Calculated properties

LiPtGa2 (space group Fm-3m) by r²SCAN => cell volume per atom 14 Å³/atom; vs measured: volume 13.87 Å³/atom (diffraction)
rhombohedral InGa$_{4}$AlP$_{6}$ (space group R3), +2% biaxial strain in the (0001) plane, other dimensions held by PBEsol (remark: without LO-TO splitting) => highest optical phonon frequency at Γ 410 cm-1
InF3 (space group P-3m1), at 12 GPa by LDA => cell volume per atom 11 Å³/atom; vs measured: InF3 (R-3c) at ambient pressure: volume 15.19 Å³/atom (diffraction)
trigonal Ge$_{2}$Y$_{2}$Te$_{5}$ (space group P$\bar{3}$m1), -1% uniaxial strain along [1-100] by rev-vdW-DF2 => cell volume per atom 31 Å³/atom